First-principles data

- cubic HfPtSi (space group F-43m, cubic): DFT (PBEsol) (remark: without LO-TO splitting) highest optical phonon frequency at Γ 263 1/cm
- trigonal TaSi2C3 (space group P3m1, trigonal): PET-OMat-S (machine-learned potential) (remark: without LO-TO splitting) highest optical phonon frequency at Γ 806 1/cm
- rhombohedral NaInO2 (space group R-3m, rhombohedral): DFT (PBEsol) (remark: without LO-TO splitting) highest optical phonon frequency at Γ 474 1/cm
- tetragonal ZrHfCN (space group P4/mmm, tetragonal): PET-OMat-S (machine-learned potential) (remark: without LO-TO splitting) highest optical phonon frequency at Γ 540 1/cm
- cubic BaH2 (space group Fm-3m, cubic): DFT (PBEsol) (remark: without LO-TO splitting) highest optical phonon frequency at Γ 759 1/cm
- 2H delafossite AgAlO2: DFT (PBEsol) (remark: without LO-TO splitting) highest optical phonon frequency at Γ 782 1/cm [experimental value: AgAlO2 (3-layer polytype, R-3m): highest zone-centre phonon = 711 cm⁻¹ (powder, Raman)]
- BaS (space group Fm-3m), on the lattice of PbS: DFT (PBE) (remark: without LO-TO splitting) highest optical phonon frequency at Γ 208 1/cm [experimental value: unstrained BaS (NaCl type, Fm-3m): zone-centre TO phonon = 158 cm⁻¹]
- wurtzite AlN (space group P63mc), at 8 GPa: DFT (PBE) (remark: without LO-TO splitting) highest optical phonon frequency at Γ 739 1/cm [experimental value: AlN (F-43m): highest zone-centre phonon = 646 cm⁻¹ (film, infrared spectroscopic ellipsometry)]
- trigonal Hf2TiC3 (space group P-3m1, trigonal): PET-MAD-S 1.6 (machine-learned potential) (remark: without LO-TO splitting) highest optical phonon frequency at Γ 680 1/cm
- hcp Ag, +3% uniaxial strain along [1-100], other dimensions held: revPBE (remark: without LO-TO splitting) highest optical phonon frequency at Γ 155 1/cm
- TiWC (space group P3m1): MACE-MPA-0 (machine-learned potential) (remark: without LO-TO splitting) highest optical phonon frequency at Γ 544 1/cm
- Zr2HfCN2 (space group I4/mmm): DFT (PBEsol) (remark: without LO-TO splitting) highest optical phonon frequency at Γ 566 1/cm
- rock-salt YS (space group Fm-3m), at 0.5 GPa: PET-OMAD-S (machine-learned potential) (remark: without LO-TO splitting) highest optical phonon frequency at Γ 298 1/cm
- TaP (space group I41md), at 4 GPa: PET-OMAD-S (machine-learned potential) (remark: without LO-TO splitting) highest optical phonon frequency at Γ 404 1/cm [experimental value: TaP (I41md) at ambient pressure: highest zone-centre phonon = 411 cm⁻¹ (single crystal, Raman at room temperature)]
- tetragonal PbTiO3 (space group P4mm, tetragonal), at 12 GPa: DFT (PBEsol) (remark: without LO-TO splitting) highest optical phonon frequency at Γ 597 1/cm [experimental value: PbTiO3 (tetragonal perovskite, P4mm) at ambient pressure: highest zone-centre phonon = 626.8 cm⁻¹ (ceramic, 300 K, unpolarised Raman)]
- tetragonal GaYN2 (space group P-4m2, tetragonal): PET-OMat-S (machine-learned potential) (remark: without LO-TO splitting) highest optical phonon frequency at Γ 580 1/cm